SrCoP2O7 (P21/c): calculated and measured properties

Volume
- calculated, r2SCAN+U: 12.71 Å³/atom
- experiment: 12.65 Å³/atom (diffraction)